Calculated properties

| Crystal | Symmetry | System | Theory | Result | experiment |
|---|---|---|---|---|---|
| LiLaS₂ | #141 | - | HSE | computed smallest valence-to-conduction band gap at the same k-point 3.252 eV | - |
| ordered CuGa₀.₅Al₀.₅TeSe | #5 | - | HSE | computed smallest valence-to-conduction band gap at the same k-point 1.545 eV; harmonic average of the effective mass of holes over crystal directions 0.295 m_0 | - |
| RuAsP | Pmn21 | +1% biaxial strain in the (001) plane | HSE | computed smallest valence-to-conduction band gap at the same k-point 1.599 eV | - |
| NaCaAlH₆ | #216 | - | GGA-PBEsol | computed smallest valence-to-conduction band gap at the same k-point 1.918 eV | - |
| beta′-MoO3 | P21/c | +6.75% shear strain between [010] and [001] | r²SCAN | computed smallest valence-to-conduction band gap at the same k-point 2.021 eV | MoO3 (orthorhombic alpha-MoO3, Pnma): smallest direct gap 3.2 eV (nanostructure, diffuse reflectance spectroscopy) |
| RbLuRuH6 | F-43m | - | PBEsol+SOC | computed smallest valence-to-conduction band gap at the same k-point 2.136 eV | - |
| K3ClBr2 | P-3m1 | - | HSE | computed smallest valence-to-conduction band gap at the same k-point 5.709 eV | - |
| KTaAs2 | I-42d | -0.8% biaxial strain in the (001) plane | HSE | computed smallest valence-to-conduction band gap at the same k-point 1.035 eV; total energy per atom referenced to zero strain 0.428 meV/atom; average in-plane stress (tensile positive) -0.251 GPa | - |
| ordered Mg₀.₂Cd₀.₈S₀.₄Se₀.₆ | #160 | - | vdW-DF3-opt1 | computed smallest valence-to-conduction band gap at the same k-point 0.622 eV | - |
| ordered ZnS₀.₅Se₀.₅ | #31 | - | HSE | computed smallest valence-to-conduction band gap at the same k-point 2.758 eV | - |
| ordered In₀.₈Ga₀.₂As | #44 | under uniaxial strain of -2% in the [100] direction | HSE | computed smallest valence-to-conduction band gap at the same k-point 0.446 eV | In0.8Ga0.2As (alloy, zinc blende, F-43m): band gap 0.55 eV (film, 77 K, photoluminescence) |
| ordered TlGaS₁.₅Te₀.₅ | #156 | P = 1 GPa | LDA (VWN) | computed smallest valence-to-conduction band gap at the same k-point 0.232 eV | - |